Simulation summary

hexagonal BGe3V5 (P63/mcm), Cr_V (8-fold site), on 1 of 20 sublattice sites
functional: LDA
density of states N(E) averaged over approximately EF ± 0.4 eV: 0.798 states/eV per atom

spinel CuInS4Sn (Imma), As_S (next to 1 Cu, 2 In and 1 Sn), on 1 of 16 sublattice sites
functional: HSE06
calculated widest band gap in the vicinity of the Fermi level: 0.591 eV
calculated energy separation between the highest filled and lowest empty states: 0.000 eV
experiment: undoped CuInS4Sn (alloy, Fd-3m): band gap = 1.52 eV (UV-vis-NIR spectroscopy)

In3Al2N4As (R3m), (11-20) surface, 3.5 Å film
functional: PET-MAD-S 1.6 (machine-learned potential)
E_surf: 0.81 J m⁻²

half-Heusler AlLiSi, Ge_Si, on 1 of 16 sublattice sites
functional: r2SCAN
ΔE_sub: -0.32 eV